compound; space group; case; functional; result; measured
wurtzite GaAs; P63mc; (11-20) surface, 6.1 Å film; RPBE; calculated band gap E_g 0.99 eV; bulk GaAs (phase not stated): band gap = 1.42 eV (298 K, direct, intrinsic)
ordered Ba1.5Sr0.5Bi(100) surface; Immm, orthorhombic; 10.6 Å film; DFT-PBE; "avg. NN distance r_NN 3.560 Å; film thickness measured between the outermost atomic centers 9.833 Å; shortest interatomic distance d_min 3.363 Å"; -
SnTiGe4Si2O16; Pmm2, orthorhombic; -; rigid-ion Morse (force field); B_0 269 GPa; -
NdKTe2; R-3m, rhombohedral; -; PET-OMat-S (machine-learned potential); atomic volume 38.3 Å³ per atom; volume = 36.97 Å³/atom (diffraction)